Within DFT-PBEsol, silver copper oxide (Ag2CuO3) (C2/c) is found to have a volume of 13.0 Å3/atom.
cubic palladium disulfide was studied in DFT-r2SCAN, where its volume equals 17.3 Å3/atom. In the lab, PdS2 (Pbca) shows a volume of 18.99 Å³/atom (diffraction).
magnesium cadmium telluride (MgCdTe2) (P-4m2) (-1.2% uniaxial strain along [001]) was studied in DFT-PBEsol, where its volume equals 33.7 Å3/atom.
Within LAK, delta-tungsten mononitride is found to have a volume of 10.3 Å3/atom. Experimentally, it has a volume of 10.23 Å³/atom (diffraction).
FeOsSb3As (Pm) (+1.5% uniaxial strain along [010]) was studied in SevenNet-l3i5 (machine-learned potential), where its volume equals 19.8 Å3/atom.
Within rigid-ion Morse (force field), θ-aluminum oxide (-1.6% uniaxial strain along [010]) is found to have a volume of 8.9 Å3/atom. In experiments on unstrained Al2O3 (C2/m), the volume is 9.37 Å³/atom (diffraction).
Within MACE-MPA-0 (machine-learned potential), Zr3SiO8 (Pmm2) is found to have a volume of 11.3 Å3/atom.
Within DFT-PBEsol, AlCuAs2P2 (C2) (-1% biaxial strain in the (001) plane) is found to have a volume of 18.3 Å3/atom.
CsCrBr3 (cesium chromium tribromide) (C2/m) was studied in MACE-MPA-0 (machine-learned potential), where its volume equals 35.3 Å3/atom. In the lab, CsCrBr3 (P63mc) shows a volume of 32.44 Å³/atom (diffraction).
Si2GeO6 (C2) was studied in rigid-ion Morse (force field), where its volume equals 13.7 Å3/atom.
Within DFT-PBEsol, Zr3CoNi4Si4 (Pm) is found to have a volume of 13.7 Å3/atom.
Within DFT-PBE, the Mn-Pt-Ni compound MnPt6Ni5 (P4/mmm) (+2% biaxial strain in the (001) plane) is found to have a volume of 13.8 Å3/atom.
Within DFT-PBEsol, Pb2ZrTiO6 (PZT 50/50) (Pmm2) (+1% biaxial strain in the (010) plane) is found to have a volume of 13.8 Å3/atom.
Within DFT-r2SCAN, cubic zinc sulphide is found to have a volume of 19.6 Å3/atom. In experiments on ZnS (F-43m), the volume is 19.84 Å³/atom (diffraction).
Within DFT-r2SCAN, HfN (hafnium nitride) (P63/mmc) is found to have a volume of 11.5 Å3/atom. Measurements on HfN (Fm-3m) find a volume of 11.53 Å³/atom (diffraction).
Within PET-MAD-S 1.6 (machine-learned potential), ZnCdSSe (P3m1) (+0.75% biaxial strain in the (0001) plane) is found to have a volume of 24.2 Å3/atom.
Within DFT (LDA), cesium mercury arsenide (CsHg4As3) (P4/mmm) is found to have a volume of 25.5 Å3/atom.
Within DFT-PBE, GeSe2 (germanium diselenide) (I-42d) (+1.5% uniaxial strain along [001]) is found to have a volume of 29.3 Å3/atom.
Within PBE+D3(BJ), SnGeSe4 (C2) is found to have a volume of 23.8 Å3/atom.
Within DFT-PBE, Ge2C (I-4m2) is found to have a volume of 15.6 Å3/atom.
CoCuSn2 (P-3m1) (-0.8% biaxial strain in the (11-20) plane) was studied in optB86b-vdW, where its volume equals 17.6 Å3/atom.
Within DFT-PBEsol, zirconium tantalum niobium nitride (ZrTaNbN3) (Amm2) (-0.75% uniaxial strain along [100]) is found to have a volume of 10.8 Å3/atom.
Ti2Se3Te (P3m1) (+0.5% biaxial strain in the (0001) plane) was studied in DFT (LDA), where its volume equals 22.2 Å3/atom.
Within PBE+D3, tin zinc sulfide (SnZn5S6) (P3m1) is found to have a volume of 21.3 Å3/atom.